Calculations on CaLaRhCo (Amm2) with optB88-vdW (remark: doubtful: it includes the strain energy of another functional's geometry) yield a formation enthalpy of -0.32 eV/atom. Calculations on 4H-silicon carbide (P6₃mc) with r2SCAN yield a formation enthalpy of -0.36 eV/atom. Experiment gives it a formation enthalpy of -66.6 kJ/mol (4H). With SevenNet-0 (machine-learned potential), we obtain for AgCu₇ (P4/mmm) a formation enthalpy of 0.04 eV/atom. Calculations on Ag₃Rh (P6₃/mmc) with HSE06 (remark: doubtful: it includes the strain energy of another functional's geometry) yield a formation enthalpy of 0.23 eV/atom. Calculations on HgPb₃Sn₂Te₆ (C2/m) with HSE06 (remark: doubtful: it includes the strain energy of another functional's geometry) yield a formation enthalpy of -0.32 eV/atom. Calculations on rhombohedral potassium niobium oxide (R3m) with PBEsol yield a formation enthalpy of -2.65 eV/atom. In experiments on KNbO3 (orthorhombic perovskite, Amm2), the formation enthalpy is -1336 kJ/mol (powder, 298 K, oxide melt solution calorimetry with thermochemical cycle). With optB86b-vdW, we obtain for Rh2In2Sn (P-3m1) a formation enthalpy of -0.38 eV/atom. With r2SCAN, we obtain for Pd3Ge2 (P-3m1) a formation enthalpy of -0.31 eV/atom. Calculations on strontium iodide (SrI₂) (R3̄m) with r²SCAN+rVV10 yield a formation enthalpy of -2.19 eV/atom. Experimentally, SrI2 (Pbca) has a formation enthalpy of -567 kJ/mol (298 K). With r2SCAN, we obtain for CaSeO4 (I41/a) a formation enthalpy of -1.84 eV/atom. In experiments on CaSeO4 (phase not stated), the formation enthalpy is -265.25 kcal/mol, or -1.9171 eV/atom (298 K). With HSE06, we obtain for TaWMo₄ (Cmmm) a formation enthalpy of -0.11 eV/atom. Calculations on Mn₂Co₄In₅Ga (I4/mmm) with r2SCAN (remark: doubtful) yield a formation enthalpy of 0.10 eV/atom. Calculations on Ti₄AuAg (P4/mmm) with HSE06 (remark: doubtful: it includes the strain energy of another functional's geometry) yield a formation enthalpy of -0.20 eV/atom. Calculations on V2NP (P63/mmc) with HSE06 yield a formation enthalpy of -0.95 eV/atom. Calculations on AgInGa4Te3SSe4 (Cm) with HSE06 yield a formation enthalpy of -0.54 eV/atom. Calculations on LaPt₃B (P4mm) with BEEF-vdW yield a formation enthalpy of -0.89 eV/atom.